compound, space group, case, theory, remark, result, experiment
NaAu3ZrTe4, P-42m, -3.6% biaxial strain in the (100) plane, r2SCAN, doubtful, mh* (harmonic average over directions) 0.590 m0, -
stibnite Sb2S3, Pnma, "+1.5% biaxial strain in the (100) plane, other dimensions held", MACE-MPA-0+D3(BJ) (machine-learned potential), -, energy relative to the unstrained structure 2.973 meV atom⁻¹; ⟨σ∥⟩ (tension positive) 1.258 GPa, -
Ti2Ni3, Cmcm, +2% uniaxial strain along [100], SG4, -, density of states within about 0.2 eV of the Fermi energy 0.774 states/eV per atom; energy relative to the unstrained structure 3.008 meV atom⁻¹; uniaxial normal stress (compression negative) 4.091 GPa, -
NaSbSe₂, "R-3m, rhombohedral", -, PET-OMat-S (machine-learned potential), -, formation energy per atom -0.64 eV/atom, -
Zr₇Mn₂, "C2/m, monoclinic", -, r2SCAN, -, mean first-shell distance ⟨R⟩ for the Zr site 3.148 Å, -
Fr₃KBr₄, "Cmmm, orthorhombic", "[010] axis strained by +3%, remaining dimensions unchanged", PET-MAD-S 1.6 (machine-learned potential), doubtful: it relaxed to a cell whose proportions differ from the given one's by over 8%, energy relative to the unstrained structure 2.421 meV atom⁻¹; uniaxial normal stress (compression negative) 0.515 GPa, -
MgIrSn₂, "Cmcm, orthorhombic", under uniaxial strain of +3% in the [001] direction, PBEsol, -, mean atomic volume 20.4 A^3/atom, -
SrZnO₂ (strontium zincate), "R-3m, rhombohedral", -, rigid-ion Morse (force field), doubtful: it relaxed to a cell whose proportions differ from the given one's by over 8%, mean atomic volume 19.7 A^3/atom, SrZnO2 (Pnma): volume 13.90 Å³/atom (diffraction)
Hf₄AuCu₂Ga, "R-3m, rhombohedral", -, MACE-MPA-0 (machine-learned potential), -, mean atomic volume 17.9 A^3/atom, -
NaIn₄I₅, "R-3m, rhombohedral", -, r2SCAN, -, mean atomic volume 40.8 A^3/atom, -
CsLaCdCl₆, "P312, trigonal", -, MACE-MPA-0 (machine-learned potential), -, compression modulus 9 GPa, -
AuAs₃O₈, "C2/m, monoclinic", -, HSE06, -, calculated E_gap 1.83 eV, -
HfTiRh6, P4/mmm, "+2.4% biaxial strain in the (001) plane, other dimensions held", HSE06, -, density of states within about 0.2 eV of the Fermi energy 0.663 states/eV per atom; energy relative to the unstrained structure 27.07 meV atom⁻¹; ⟨σ∥⟩ (tension positive) 11.84 GPa, -
PdS₂Br₆, "P-1, triclinic", external pressure of 8 GPa, TASK, -, electron effective mass m* 0.45 m0, -
Na₃TeF, "Pm-3m, cubic", (001)-plane biaxial strain: +0.5%, PBEsol+D3(BJ), doubtful, mh* (harmonic average over directions) 0.748 m0, -
brownmillerite Sr₂In₂O₅, -, -, MS-PBEl, -, "calculated direct gap Eg,dir 1.237 eV", -